First-principles data

1. OsSrSi in P4/nmm, No. 129: r2SCAN+rVV10 volume 23.1 Å³/atom
2. Co<sub>3</sub>Fe<sub>2</sub>Sc in P4/mmm, No. 123: r2SCAN meta-GGA volume 12.7 Å³/atom
3. NaPdAu in Imma: r2SCAN meta-GGA volume 19.0 Å³/atom
4. barium zirconium borate (BaZr(BO<sub>3</sub>)<sub>2</sub>) in R-3c, No. 167: r2SCAN meta-GGA volume 13.2 Å³/atom; vs experiment: BaZr(BO3)2 (R3c): volume = 13.07 Å³/atom (diffraction)
5. ZnLiKS<sub>2</sub> in I-4m2, No. 119: r2SCAN+rVV10 volume 20.1 Å³/atom
6. CuTiSiAs in P4/nmm, No. 129: r2SCAN+rVV10 volume 14.4 Å³/atom
7. BeLiSb in P6<sub>3</sub>mc, No. 186: HSEsol volume 16.4 Å³/atom; vs experiment: volume = 16.78 Å³/atom (diffraction)
8. Sr2Cd2P2Te in R-3m: r2SCAN+rVV10 volume 27.1 Å³/atom
9. K2SrIn7 in Cmcm: r2SCAN meta-GGA volume 30.2 Å³/atom
10. Zn<sub>2</sub>N<sub>2</sub>H<sub>2</sub> in C2, No. 5: r2SCAN meta-GGA volume 10.8 Å³/atom
11. iron(II) molybdate (FeMoO4) in I-4m2: r2SCAN+U volume 26.4 Å³/atom
12. MgEuK<sub>4</sub>Te<sub>4</sub> in I222, No. 23: DFT (PBE) volume 42.6 Å³/atom
13. BaSrMn2O6 in Fm-3m: r2SCAN+U volume 11.5 Å³/atom
14. Be<sub>2</sub>CaSb<sub>2</sub> in P-3m1, No. 164: r2SCAN meta-GGA volume 22.2 Å³/atom
15. FeMnSe<sub>2</sub> in Cm, No. 8: r2SCAN+rVV10 volume 23.3 Å³/atom
16. AuCs<sub>6</sub>SbTe in P2<sub>1</sub>2<sub>1</sub>2<sub>1</sub>, No. 19: r2SCAN+rVV10 volume 48.5 Å³/atom